Calculated properties

According to SevenNet-l3i5 (machine-learned potential), ScInPbBr6 (P312, #149) has a volume per atom of 38.4 Å³/atom.
At the DFT (PBEsol) level, Ti3NbFe (C2/m) (at 2 GPa) shows a volume per atom of 14.8 Å³/atom.
At the vdW-DF2 level, Ag6AsPS6 (R3, #146) (at 1.5 GPa) shows a volume per atom of 23.6 Å³/atom.
According to DFT (r2SCAN), Ta2AlC (P63/mmc, #194) (at 15 GPa) has a volume per atom of 13.4 Å³/atom.
At the DFT (PBEsol) level, ordered Cs0.5K0.5PbAs (P3m1, #156) shows a volume per atom of 34.7 Å³/atom.
At the hybrid DFT (HSE06) level, chalcopyrite zinc germanium arsenide (I-42d, #122) (ε_[100] = +2.4%, uniaxial) shows a volume per atom of 22.9 Å³/atom. Experiment gives unstrained ZnGeAs2 (I-42d) a volume of 22.40 Å³/atom (diffraction).
According to DFT (PBEsol), CaInSn (P63/mmc, #194) (at 1.5 GPa) has a volume per atom of 25.3 Å³/atom.
According to DFT (PBEsol), Pb2MgCdSn2Se6 (C2) (-0.5% biaxial strain in the (010) plane) has a volume per atom of 25.3 Å³/atom.
According to SevenNet-l3i5 (machine-learned potential), CrSn12 (Im-3, #204) has a volume per atom of 26.6 Å³/atom.
According to r2SCAN+rVV10, TiAg2Al5 (I4/mmm) has a volume per atom of 15.9 Å³/atom.
At the vdW-DF2 level, ordered In0.5Al1.5NAs (R3m, #160) shows a volume per atom of 19.5 Å³/atom.
At the Tersoff (force field) level, Ge (P43212) shows a volume per atom of 21.8 Å³/atom. When Ge (P43212) is measured, the volume is 20.45 Å³/atom (diffraction).
At the DFT (LDA) level, LiNbCoAl (F-43m, #216) shows a volume per atom of 12.5 Å³/atom.
At the PET-MAD-S 1.6 (machine-learned potential) level, hexagonal chromium disilicide (ε_[11-20] = -2%, uniaxial) shows a volume per atom of 11.5 Å³/atom. As measured, unstrained CrSi2 (P6422) has a volume of 12.02 Å³/atom (diffraction).
According to DFT (PBEsol), HgAsP (I212121) has a volume per atom of 23.5 Å³/atom.
According to PBEsol+D3, CSe (P213, #198) has a volume per atom of 16.6 Å³/atom.
According to PET-OMat-S (machine-learned potential), TiMoTaC3 (P3m1, #156) (at 12 GPa) has a volume per atom of 10.2 Å³/atom.
At the PET-OMat-S (machine-learned potential) level, TlGeTe3 (P21/m, #11) (remark: doubtful: the cell's symmetry or starting geometry may have kept it from a lower structure) shows a volume per atom of 31.8 Å³/atom.
According to DFT (PBEsol), BiSbTe2O7 (C2/m) has a volume per atom of 15.8 Å³/atom.
According to DFT (PBEsol), TaNb5Mo6 (Immm, #71) has a volume per atom of 16.3 Å³/atom.
According to PET-OMat-S (machine-learned potential), Mg2CoCuO6 (R3) has a volume per atom of 9.8 Å³/atom.
According to DFT (PBEsol), TaPt2Pd (Pmmn) (+1.6% biaxial strain in the (001) plane) has a volume per atom of 15.5 Å³/atom.
At the PET-OMAD-S (machine-learned potential) level, ordered Cd0.875Hg0.125S0.875Se0.125 (R3m, #160) (ε_[0001] = +1%, uniaxial) shows a volume per atom of 25.3 Å³/atom.
At the DFT (PBEsol) level, Y4Rh3Pt (P4/mmm, #123) ((110) plane strained biaxially by +2%) shows a volume per atom of 20.0 Å³/atom.
According to DFT (r2SCAN), BC8 silicon has a volume per atom of 18.4 Å³/atom. Measurements on it find a volume of 18.26 Å³/atom (diffraction).
According to PET-OMat-S (machine-learned potential), Pt3Pd4Sn (C2/m, #12) has a volume per atom of 15.9 Å³/atom.
At the DFT (r2SCAN) level, Sr3Ga2SnGe (Imm2, #44) shows a volume per atom of 29.3 Å³/atom.
At the DFT (PBEsol) level, Fe4NiGa5 (P4/mmm) shows a volume per atom of 11.8 Å³/atom.
According to PET-OMat-S (machine-learned potential), TlCu2InCl6 (R-3, #148) (ε_[11-20] = -2.25%, uniaxial) has a volume per atom of 28.7 Å³/atom.
At the PET-OMat-S (machine-learned potential) level, Heusler MnCo2Si ((001) plane strained biaxially by -2.4%) shows a volume per atom of 11.0 Å³/atom. Experimentally, unstrained MnCo2Si (Fm-3m) has a volume of 11.09 Å³/atom (diffraction).
At the PET-MAD-S 1.6 (machine-learned potential) level, Hf3P4 (C2/m, #12) shows a volume per atom of 20.0 Å³/atom.
According to DFT (PBEsol), InGaSTe (Ima2) (at 4.5 GPa) has a volume per atom of 22.7 Å³/atom.